First-principles data

* cubic tin dioxide (Fd3̄m), -2.4% uniaxial strain along [110]: r²SCAN volume 14.7 Å³/atom; vs experiment: unstrained SnO2 (P42/mnm): volume 11.92 Å³/atom (diffraction)
* Y2CoNi (P4/mmm): GGA-PBEsol volume 18.2 Å³/atom
* hexagonal AlGaIr₂Zr₂ (P6̄m2): GGA-PBEsol (remark: doubtful: it relaxed to a cell whose proportions differ from the given one's by over 8%) volume 16.4 Å³/atom
* Li2MoTe4 (I-42m), at 2 GPa: rev-vdW-DF2 volume 28.6 Å³/atom
* BaCo2Ge (P63/mmc), at 6 GPa: GGA-PBEsol volume 18.7 Å³/atom
* rhombohedral PtSrGe₂ (R3̄m): GGA-PBEsol volume 21.2 Å³/atom
* tetragonal Sn₇Co₂Ca (I4/mmm): HSE volume 21.8 Å³/atom
* tetragonal CuMgRbTe₂ (I4̄m2): r²SCAN volume 30.1 Å³/atom
* Ta4TiVFe2 (P4/mmm): GGA-PBEsol volume 14.8 Å³/atom
* rhombohedral Lu6MoO12 (R-3): r²SCAN volume 12.7 Å³/atom
* Hf2Ni4ZnGa (P-3m1): r²SCAN volume 14.0 Å³/atom
* tetragonal PdNiFe₂ (P4/nmm): LDA volume 11.6 Å³/atom
* trigonal ordered Zr₀.₇₅Ti₀.₂₅As (P3m1), at 5 GPa: r²SCAN volume 19.0 Å³/atom
* orthorhombic YSi₃ (Cmcm), at 2 GPa: HISS volume 18.3 Å³/atom
* trigonal In₃Cu₃Pd₄Ni₂ (P3m1): GGA-PBEsol volume 14.4 Å³/atom
* Ba3Mn2O7 (Imm2): r²SCAN volume 13.7 Å³/atom